Computed values

Calculations on Sn3HfS6Se2 (C2/m) with GW (G0W0 from r2SCAN) yield a computed energy band gap of 1.28 eV.

Calculations on NbLaCa2O6 (I4/m) with GGA-PBEsol (remark: doubtful) yield a m_h* (harmonic average over directions) of 1.530 mₑ.

With MACE-MPA-0+D3(BJ) (machine-learned potential), we obtain for GaCaH5 (P21) a cell volume per atom of 10.6 Å^3/atom.

With PET-OMAD-S (machine-learned potential), we obtain for RuY2P (Amm2) a G_H of 37.79 GPa, a Young's modulus (Voigt–Reuss–Hill average) of 100.1 GPa, an isotropic Poisson ratio (VRH) of 0.325, an aggregate compressional wave velocity V_P of 4.785 km/s, a transverse acoustic velocity v_T in polycrystalline form of 2.436 km/s and a Debye temperature Θ_D from the average sound velocity of 298.4 K.

With MACE-MPA-0+D3(BJ) (machine-learned potential), we obtain for ZrAg3NaSe4 (P-43m) a G_H of 5.25 GPa, a Young's modulus (Voigt–Reuss–Hill average) of 15.05 GPa, an elastic tensor component C11 of 58.37 GPa, an elastic tensor component C12 of 27.82 GPa, an elastic tensor component C44 of 2.06 GPa and an isotropic Poisson ratio (VRH) of 0.434.

Calculations on GaSr3O (Pm-3m) with r²SCAN yield a cell volume per atom of 26.9 Å^3/atom.

With r²SCAN, we obtain for Zn4SSeTe2 (Amm2) a cell volume per atom of 24.7 Å^3/atom.

Calculations on AgScO (P4/nmm) with r²SCAN yield an elastic tensor component C33 of 107.6 GPa, an elastic tensor component C44 of 14.74 GPa, an isotropic Poisson ratio (VRH) of 0.334, an aggregate compressional wave velocity V_P of 4.642 km/s, a transverse acoustic velocity v_T in polycrystalline form of 2.319 km/s and a Debye temperature Θ_D from the average sound velocity of 309.1 K.

With r²SCAN, we obtain for SnNi2Sb (P-6m2) (under biaxial strain of -1.2% in the (0001) plane) a (ρλ)_ab of 8.280 10⁻¹⁶ Ω m², a c-axis resistivity scaling figure of merit (ρ_0λ) of 14.09 10⁻¹⁶ Ω m², an energy difference ΔE with respect to the unstrained lattice of 2.864 meV/atom and an average in-plane stress (tensile positive) of -2.236 GPa.

Calculations on bismuth orthotantalate (P2/c) with optPBE-vdW yield a cell volume per atom of 13.8 Å^3/atom. Measurements on BiTaO4 (Pnna) find a volume of 13.72 Å³/atom (diffraction).

With PET-MAD-S 1.6+D3(BJ) (machine-learned potential), we obtain for Cs3At2IBr3Cl3 (Cm) (remark: without LO-TO splitting) a top zone-centre optical mode of 232 cm-1.

With PET-OMAD-S (machine-learned potential), we obtain for ordered In0.8Al0.2N (R3m) an elastic tensor component C44 of 46.32 GPa, an isotropic Poisson ratio (VRH) of 0.327, an empirically predicted hardness H_V of 8.315 GPa, an aggregate compressional wave velocity V_P of 5.792 km/s, a transverse acoustic velocity v_T in polycrystalline form of 2.939 km/s and a Debye temperature Θ_D from the average sound velocity of 402.3 K.

With HSE, we obtain for Al6Ti3Zr2Hf (C2/m) a cell volume per atom of 17.6 Å^3/atom.

With r2SCAN+rVV10, we obtain for Rh3Cu (I4/mmm) a density of states within about 0.2 eV of the Fermi energy of 1.104 states/eV per atom and an average Fermi velocity of 3.337 10⁵ m/s.

Calculations on CdMg2Se2Te (Cmc21) (under uniaxial strain of -3% in the [100] direction) with HSE yield a computed energy band gap of 2.67 eV.

Calculations on GaSBr (C2/m) with r2SCAN+D3(BJ) yield a lowest zone-center optical phonon frequency (negative if imaginary) of 42.97 cm-1.